We ran DFT-r2SCAN on half-Heusler ScNiBi and found that its Poisson's ratio ν_H in the Hill approximation is 0.245, its isotropic aggregate V_P is 4.559 km/s, its transverse sound velocity v_t of the polycrystalline aggregate is 2.648 km/s and its elastic-constant Debye temperature T_D is 322.1 K.
We ran PBEsol+D3 on zincblende gallium arsenide (F-43m) and found that its Poisson's ratio ν_H in the Hill approximation is 0.249, its estimated Vickers hardness (empirical correlation) is 6.457 GPa, its isotropic aggregate V_P is 4.926 km/s, its transverse sound velocity v_t of the polycrystalline aggregate is 2.848 km/s and its elastic-constant Debye temperature T_D is 332.0 K. As measured, it has a Poisson's ratio of 0.244 (isotropic average of measured elastic constants), a Knoop hardness of 7.5 GPa, a longitudinal speed of sound of 5.24 km/s, a transverse speed of sound of 3.35 km/s (single crystal, 300 K, piezoelectrically active shear mode) and a Debye temperature of 344 K (0 K).
We ran DFT-PBE on rocksalt scandium arsenide and found that its Poisson's ratio ν_H in the Hill approximation is 0.240, its isotropic aggregate V_P is 5.715 km/s, its transverse sound velocity v_t of the polycrystalline aggregate is 3.341 km/s and its elastic-constant Debye temperature T_D is 402.3 K.
When zincblende boron phosphide is calculated with PBE+D3, the Poisson's ratio ν_H in the Hill approximation is 0.125, the estimated Vickers hardness (empirical correlation) is 25.13 GPa, the isotropic aggregate V_P is 11.38 km/s, the transverse sound velocity v_t of the polycrystalline aggregate is 7.450 km/s and the elastic-constant Debye temperature T_D is 1074 K. As measured, BP (F-43m) has a Poisson's ratio of 0.19, a microindentation hardness of 37 GPa (sphalerite, low-temperature form) and a Debye temperature of 985 K.
When Ag3NbS4 (P-43m) is calculated with DFT-r2SCAN, the Poisson's ratio ν_H in the Hill approximation is 0.297, the isotropic aggregate V_P is 3.150 km/s, the transverse sound velocity v_t of the polycrystalline aggregate is 1.694 km/s and the elastic-constant Debye temperature T_D is 186.3 K.
We ran DFT-PBEsol on Sr2CaMoO6 (Fm-3m) and found that its Poisson's ratio ν_H in the Hill approximation is 0.363, its isotropic aggregate V_P is 6.038 km/s, its transverse sound velocity v_t of the polycrystalline aggregate is 2.798 km/s and its elastic-constant Debye temperature T_D is 390.2 K.
We ran DFT-PBEsol on SnGe2S3 (P3m1) (remark: doubtful) and found that its Poisson's ratio ν_H in the Hill approximation is 0.248.
When alpha-Ti3Au (Pm-3m) is calculated with DFT-r2SCAN, the Poisson's ratio ν_H in the Hill approximation is 0.423, the isotropic aggregate V_P is 4.546 km/s, the transverse sound velocity v_t of the polycrystalline aggregate is 1.665 km/s and the elastic-constant Debye temperature T_D is 220.4 K.
When ordered Si0.875Ge0.125 (P-43m) is calculated with DFT-r2SCAN, the Poisson's ratio ν_H in the Hill approximation is 0.215, the estimated Vickers hardness (empirical correlation) is 10.06 GPa, the isotropic aggregate V_P is 8.191 km/s, the transverse sound velocity v_t of the polycrystalline aggregate is 4.936 km/s and the elastic-constant Debye temperature T_D is 594.4 K.
When Zn4SeS3 (P-43m) is calculated with PBEsol+D3(BJ), the Poisson's ratio ν_H in the Hill approximation is 0.321, the isotropic aggregate V_P is 5.168 km/s, the transverse sound velocity v_t of the polycrystalline aggregate is 2.653 km/s and the elastic-constant Debye temperature T_D is 329.2 K.
When MgO (Fm-3m) is calculated with DFT-PBEsol, the Poisson's ratio ν_H in the Hill approximation is 0.186, the isotropic aggregate V_P is 9.536 km/s, the transverse sound velocity v_t of the polycrystalline aggregate is 5.921 km/s and the elastic-constant Debye temperature T_D is 922.1 K. Experimentally, MgO (Fm-3m) has a Poisson's ratio of 0.173 (treated as isotropic solid), a longitudinal speed of sound of 9.68 km/s (periclase), a transverse speed of sound of 6.04 km/s (isotropic average) and a Debye temperature of 936 K (298 K, from elastic constants).
When iridium triarsenide (Im-3) is calculated with DFT-r2SCAN, the Poisson's ratio ν_H in the Hill approximation is 0.223, the isotropic aggregate V_P is 5.519 km/s, the transverse sound velocity v_t of the polycrystalline aggregate is 3.294 km/s and the elastic-constant Debye temperature T_D is 404.7 K.
When Ca3TaO4 (Pm-3m) is calculated with PET-OMat-S (machine-learned potential), the Poisson's ratio ν_H in the Hill approximation is 0.276, the isotropic aggregate V_P is 5.946 km/s, the transverse sound velocity v_t of the polycrystalline aggregate is 3.310 km/s and the elastic-constant Debye temperature T_D is 467.1 K.
When cubic CsCdCl3 (Pm-3m) is calculated with r2SCAN+rVV10, the Poisson's ratio ν_H in the Hill approximation is 0.295, the isotropic aggregate V_P is 3.933 km/s, the transverse sound velocity v_t of the polycrystalline aggregate is 2.120 km/s and the elastic-constant Debye temperature T_D is 230.7 K.
We ran r2SCAN+rVV10 on CsRbAu2 (Fm-3m) and found that its Poisson's ratio ν_H in the Hill approximation is 0.283, its isotropic aggregate V_P is 2.012 km/s, its transverse sound velocity v_t of the polycrystalline aggregate is 1.106 km/s and its elastic-constant Debye temperature T_D is 112.0 K.
When rocksalt yttrium antimonide (in the YBi lattice) is calculated with DFT-PBE, the Poisson's ratio ν_H in the Hill approximation is 0.230, the isotropic aggregate V_P is 4.046 km/s, the transverse sound velocity v_t of the polycrystalline aggregate is 2.397 km/s and the elastic-constant Debye temperature T_D is 249.8 K.
We ran DFT-r2SCAN on LaGa3 (Pm-3m) and found that its Poisson's ratio ν_H in the Hill approximation is 0.254, its isotropic aggregate V_P is 4.099 km/s, its transverse sound velocity v_t of the polycrystalline aggregate is 2.354 km/s and its elastic-constant Debye temperature T_D is 277.9 K.
We ran DFT-PBEsol on ordered CdTe0.75Se0.25 (Pm-3m) and found that its Poisson's ratio ν_H in the Hill approximation is 0.322, its isotropic aggregate V_P is 3.542 km/s, its transverse sound velocity v_t of the polycrystalline aggregate is 1.817 km/s and its elastic-constant Debye temperature T_D is 204.5 K.
When cesium zirconium iodide (Fm-3m) is calculated with DFT-PBEsol, the Poisson's ratio ν_H in the Hill approximation is 0.272, the isotropic aggregate V_P is 1.980 km/s, the transverse sound velocity v_t of the polycrystalline aggregate is 1.108 km/s and the elastic-constant Debye temperature T_D is 105.1 K.
When cesium strontium iodide (Pm-3m) is calculated with DFT-PBE, the Poisson's ratio ν_H in the Hill approximation is 0.298, the isotropic aggregate V_P is 2.393 km/s, the transverse sound velocity v_t of the polycrystalline aggregate is 1.283 km/s and the elastic-constant Debye temperature T_D is 112.8 K.
When lead titanate (Pm-3m) (in the PbHfO3 lattice) is calculated with DFT-PBEsol, the Poisson's ratio ν_H in the Hill approximation is 0.233, the isotropic aggregate V_P is 5.082 km/s, the transverse sound velocity v_t of the polycrystalline aggregate is 2.998 km/s and the elastic-constant Debye temperature T_D is 410.6 K. Measurements on unstrained PbTiO3 (perovskite, P4mm) find a Poisson's ratio of 0.2 (ceramic, approximate). Measurements on unstrained PbTiO3 (P4mm) find a Debye temperature of 337 K (polycrystal, calorimetric, specific heat).
When Hf4CN3 (Pm-3m) is calculated with DFT-PBEsol, the Poisson's ratio ν_H in the Hill approximation is 0.230, the isotropic aggregate V_P is 6.218 km/s, the transverse sound velocity v_t of the polycrystalline aggregate is 3.681 km/s and the elastic-constant Debye temperature T_D is 537.2 K.
When cubic perovskite lead metastannate (Pm-3m) is calculated with DFT-PBE, the Poisson's ratio ν_H in the Hill approximation is 0.269, the isotropic aggregate V_P is 5.338 km/s, the transverse sound velocity v_t of the polycrystalline aggregate is 3.003 km/s and the elastic-constant Debye temperature T_D is 412.2 K.
We ran DFT-PBEsol on zinc-blende GaN (F-43m) and found that its Poisson's ratio ν_H in the Hill approximation is 0.261, its estimated Vickers hardness (empirical correlation) is 16.14 GPa, its isotropic aggregate V_P is 7.354 km/s, its transverse sound velocity v_t of the polycrystalline aggregate is 4.181 km/s and its elastic-constant Debye temperature T_D is 615.4 K. When GaN (F-43m) is measured, the Knoop hardness is 1830 kgf/mm² (zincblende). When GaN (P63mc) is measured, the Poisson's ratio is 0.23 (biaxial strain, survey of literature data, x-ray lattice strain), the longitudinal speed of sound is 7.8 km/s (from the single-crystal elastic constants), the transverse speed of sound is 4.444 km/s (single crystal, average of measured single-crystal elastic constants) and the Debye temperature is 600 K (298 K).
When Na2PtH6 (Fm-3m) is calculated with DFT-PBEsol, the Poisson's ratio ν_H in the Hill approximation is 0.228, the isotropic aggregate V_P is 3.299 km/s, the transverse sound velocity v_t of the polycrystalline aggregate is 1.958 km/s and the elastic-constant Debye temperature T_D is 294.2 K.
We ran DFT-PBEsol on cesium strontium fluoride (Pm-3m) and found that its Poisson's ratio ν_H in the Hill approximation is 0.287, its isotropic aggregate V_P is 4.144 km/s, its transverse sound velocity v_t of the polycrystalline aggregate is 2.266 km/s and its elastic-constant Debye temperature T_D is 271.4 K.
When YZn (Pm-3m) (in the LaZn lattice) is calculated with DFT-PBEsol, the Poisson's ratio ν_H in the Hill approximation is 0.201, the isotropic aggregate V_P is 3.770 km/s, the transverse sound velocity v_t of the polycrystalline aggregate is 2.306 km/s and the elastic-constant Debye temperature T_D is 258.9 K. Measurements on unstrained YZn (Pm-3m) find a Debye temperature of 306.8 K (single crystal, from elastic constants, single-crystal elastic constants).
We ran DFT-PBE on antiperovskite Sc3BIn and found that its Poisson's ratio ν_H in the Hill approximation is 0.214, its isotropic aggregate V_P is 6.004 km/s, its transverse sound velocity v_t of the polycrystalline aggregate is 3.620 km/s and its elastic-constant Debye temperature T_D is 434.6 K.
We ran vdW-DF-C09 on beta1-trinickel silicide and found that its Poisson's ratio ν_H in the Hill approximation is 0.293, its isotropic aggregate V_P is 6.816 km/s, its transverse sound velocity v_t of the polycrystalline aggregate is 3.688 km/s and its elastic-constant Debye temperature T_D is 560.7 K.
We ran DFT-PBE on cubic perovskite rubidium cadmium chloride and found that its Poisson's ratio ν_H in the Hill approximation is 0.311, its isotropic aggregate V_P is 3.744 km/s, its transverse sound velocity v_t of the polycrystalline aggregate is 1.960 km/s and its elastic-constant Debye temperature T_D is 211.9 K.
We ran DFT-PBEsol on Ca2TiMnO6 (Fm-3m) (in the Sr2TiMnO6 lattice) and found that its Poisson's ratio ν_H in the Hill approximation is 0.245, its isotropic aggregate V_P is 8.373 km/s, its transverse sound velocity v_t of the polycrystalline aggregate is 4.864 km/s and its elastic-constant Debye temperature T_D is 716.9 K.
When LaIn3 (Pm-3m) is calculated with DFT-PBE, the Poisson's ratio ν_H in the Hill approximation is 0.264, the isotropic aggregate V_P is 3.464 km/s, the transverse sound velocity v_t of the polycrystalline aggregate is 1.962 km/s and the elastic-constant Debye temperature T_D is 215.0 K. Experiment gives it a Debye temperature of 194 K (calorimetric, specific heat at 1.5-4.2 K).